DFT results

At the r²SCAN level, gold tin bismuth antimonide (Au6Sn2Bi3Sb) (#38) shows a cell volume per atom of 24.4 Å³ per atom.
According to r2SCAN+D3(BJ), the Ca-In compound Ca2In (#63) (at 4.5 GPa) (remark: doubtful: the cell's symmetry or starting geometry may have kept it from a lower structure) has a near-Fermi-level density of states (DOS, window half-width ≈ 0.2 eV) of 0.605 states/eV per atom.
According to SOGGA, platinum palladium nickel germanide (PtPd2NiGe4) (#6) (+1.5% uniaxial strain along [001]) has a calculated electronic band gap of 0.00 eV.
As measured, CuGaS2 (I-42d) has an electron mass of 0.13 m_e (phase-shift-difference). At the r²SCAN level, CuAu-ordered copper thiogallate (#115) shows an electron effective mass m* of 0.17 mₑ.
At the r²SCAN level, strontium mercury arsenide (SrHgAs) (#187) shows a calculated electronic band gap of 0.00 eV.
According to mBEEF, ytterbium palladium platinum antimonide (Yb2PdPtSb2) (#115) has a near-Fermi-level density of states (DOS, window half-width ≈ 0.2 eV) of 0.630 states/eV per atom.
At the sX-LDA level, Ga4PAsSb2 (#38) (at 1.5 GPa) shows a calculated Eg^dir of 0.426 eV and a median photon energy hν for optical transitions of 3.915 eV.
According to r²SCAN, Zr2AuZn3 (R-3m) has a calculated electronic band gap of 0.00 eV.
At the PET-MAD-S 1.6 (machine-learned potential) level, Mg4Sb2S (#139) shows a lowest optical-branch frequency at the BZ center (negative for an imaginary mode) of -133.8 cm^-1.
According to r²SCAN, Ba2NdRuO6 (Fm-3m) (remark: doubtful: the cell isn't fully relaxed) has a formation energy from the elements of -2.66 eV atom⁻¹.
At the MACE-MPA-0+D3(BJ) (machine-learned potential) level, Cs4Ag2AsBi (#38) (remark: without LO-TO splitting) shows a maximum zone-center phonon frequency (no LO-TO splitting) of 202 cm^-1.
According to SG4, strontium chromate(VI) (#62) has a median photon energy hν for optical transitions of 5.868 eV.
At the DD-PBE0 level, CBrN (#129) (at 1.5 GPa) shows a calculated Eg^dir of 8.544 eV.
According to WC, In2ZnSiO4 (C2/m) (+4.5% biaxial strain in the (001) plane, other dimensions held) has a near-Fermi-level density of states (DOS, window half-width ≈ 0.2 eV) of 0.060 states/eV per atom.
At the MACE-MPA-0 (machine-learned potential) level, Ir4Al5 (P-1) shows a lowest optical-branch frequency at the BZ center (negative for an imaginary mode) of 71.31 cm^-1.
Experiment gives unstrained GaAs (F-43m) a volume of 22.59 Å³/atom (diffraction). At the GFN1-xTB (tight binding) level, SC16 GaAs (Pa-3) (-1% uniaxial strain along [110]) shows a cell volume per atom of 22.0 Å³ per atom.